Simulation summary

- Cd2Ge3O8 [C2/m, #12]: OFR2 V/N 11 Å^3/atom
- V4Mo3Ru [P4/mmm, #123]: r²SCAN V/N 14 Å^3/atom
- TaS2 [R-3m, #166], -2% uniaxial strain along [0001]: r²SCAN+D3(BJ) V/N 19 Å^3/atom; vs experiment: unstrained TaS2 (Fmm2): volume 35.06 Å³/atom (diffraction)
- BaLuP2O8 [P-3m1, #164], -1% biaxial strain in the (0001) plane: r²SCAN+D4 V/N 15 Å^3/atom
- LaIrAs [I41md, #109]: GGA-PBEsol V/N 22 Å^3/atom
- V3GeSi5 [I4mm, #107]: r²SCAN V/N 13 Å^3/atom
- rock salt CdO: MACE-MPA-0 (machine-learned potential) V/N 14 Å^3/atom; vs experiment: volume 12.95 Å³/atom (diffraction)
- InGeSb [P63mc, #186]: r²SCAN V/N 26 Å^3/atom
- TaMoIr2Co4 [Cmmm, #65]: PET-OMat-S (machine-learned potential) V/N 13 Å^3/atom
- CO2 [Pbcn], at 1 GPa: PET-MAD-S 1.6+D3(BJ) (machine-learned potential) V/N 13 Å^3/atom; vs experiment: CO2 (Pa-3) at ambient pressure: volume 14.82 Å³/atom (150 K, diffraction)
- Ca2SiTe4 [P21/m, #11]: MACE-MPA-0+D3(BJ) (machine-learned potential) V/N 30 Å^3/atom
- HfSe2 [P63/mmc, #194]: HSE06+D3(BJ) V/N 24 Å^3/atom
- Mn3PtPd2 [P4/mmm, #123]: PET-OMat-S (machine-learned potential) (remark: not the ground state) V/N 15 Å^3/atom
- tetragonal InTe [I4/mcm], -2.4% biaxial strain in the (100) plane: PET-OMat-S (machine-learned potential) V/N 33 Å^3/atom; vs experiment: unstrained InTe (Fm-3m): volume 29.22 Å³/atom (diffraction)
- ScPS2 [C2/c, #15]: PET-OMAD-S (machine-learned potential) V/N 19 Å^3/atom
- ZrTi6Sn4 [R-3m], +2% biaxial strain in the (0001) plane: GGA-PBEsol V/N 19 Å^3/atom
- Sr3WO6 [Fm-3m], at 3 GPa: GGA-PBEsol V/N 15 Å^3/atom
- K2ZrTaO6 [Fm-3m, #225], +0.75% biaxial strain in the (001) plane: GGA-PBEsol V/N 14 Å^3/atom
- NiCr2SnO6 [R3, #146], +1.5% biaxial strain in the (11-20) plane: SevenNet-l3i5 (machine-learned potential) V/N 11 Å^3/atom
- anticotunnite Li2O, at 16 GPa: HSE V/N 7 Å^3/atom; vs experiment: Li2O (Fm-3m) at ambient pressure: volume 8.26 Å³/atom (diffraction)
- Na2Hg2AsP [P-4m2]: GGA-PBEsol V/N 22 Å^3/atom
- K2NbVS4 [P-6m2, #187]: SevenNet-l3i5 (machine-learned potential) V/N 20 Å^3/atom
- BaSrZr2O6 [Amm2]: PET-OMAD-S (machine-learned potential) V/N 14 Å^3/atom
- NbGe [Immm, #71], -1.5% uniaxial strain along [100]: PET-MAD-S 1.6 (machine-learned potential) V/N 17 Å^3/atom
- LaSnSbO6 [P312, #149]: TM V/N 14 Å^3/atom
- InGaTe2 [I222, #23]: GGA-PBEsol V/N 28 Å^3/atom
- MgLi2SnS4 [I-42m, #121]: MACE-MPA-0 (machine-learned potential) V/N 23 Å^3/atom
- Hg3Zn5S6Se2 [P3m1, #156]: GGA-PBEsol V/N 22 Å^3/atom
- W2Ag [Fmmm, #69]: GGA-PBEsol V/N 16 Å^3/atom
- Ba3WO6 [Fm-3m, #225]: r²SCAN V/N 17 Å^3/atom
- CrCo [P-6m2, #187]: r²SCAN V/N 11 Å^3/atom
- MgCdSTe [Amm2, #38]: MS-B86bl V/N 24 Å^3/atom